| formula | space group | case | theory | remark | result | experimental value |
|---|---|---|---|---|---|---|
| SrNi2P2 | #139 | +2.4% equibiaxial strain in (110), other strain components zero | SevenNet-l3i5 (machine-learned potential) | - | E(ε) − E(0) 7.346 meV/atom; mean in-plane stress (negative in compression) 2.745 GPa | - |
| Co2NiGa | #123 | - | DFT (r2SCAN) | - | unit cell dimension a 3.447 Å; lattice parameter c 3.832 Å; D_calc 8.983 g/cc; average nearest-neighbor distance ⟨dNN⟩ 2.437 Å | - |
| monoclinic Cu2SiS3 | Cc | +3% biaxial strain in the (001) plane, other dimensions held | HSE12 | - | calculated minimum direct energy gap 2.774 eV; mh* (harmonic average over directions) 0.920 m0 | unstrained Cu2SiS3 (Cc): band gap = 2.56 eV (powder) |
| Bi3Se3O2 | #139 | - | GAM | - | mh* (harmonic average over directions) 0.790 m0 | - |
| Li2SnTe3 | Imm2 | - | SCAN0 | - | calculated minimum direct energy gap 2.093 eV | - |
| BaMg2AgSi | #107 | +3% biaxial strain parallel to (001) | PET-OMAD-S (machine-learned potential) | - | mean atomic volume 25.2 Å³ per atom | - |
| Li2HgSiS3Se | #8 | - | DFT (PBEsol) | - | E_f -0.83 eV per atom | - |
| TaAg8 | #139 | - | DFT (PBEsol) | - | E_f 0.18 eV per atom | - |
| Ca2BiNbO6 | #12 | [010] axis strained by -3%, remaining dimensions unchanged | hybrid DFT (HSE06) | doubtful | conduction-band effective mass 0.48 m0 | - |
| TiWNiAl5 | #3 | under uniaxial strain of +1.5% in the [010] direction | DFT (r2SCAN) | - | maximum first-shell bond length around nickel 2.884 Å; mean transverse strain ε_trans -0.245 % | - |
| Cu5CoPd3Pt | #25 | - | EAM (force field) | - | lowest q = 0 optical phonon frequency ν_opt (minus sign if imaginary) 37.05 cm-1 | - |
| pyrite-type GeN2 | Pa-3 | -3% uniaxial strain along [111], other dimensions held | DFT (r2SCAN) | - | conduction-band effective mass 0.53 m0 | - |